C20H20AsF6O4S12 (P-1): calculated and measured properties

Volume
- calculated, rVV10: 11.84 Å³/atom
- calculated, r²SCAN+rVV10: 11.65 Å³/atom
- lab: 12.47 Å³/atom (293 K, diffraction)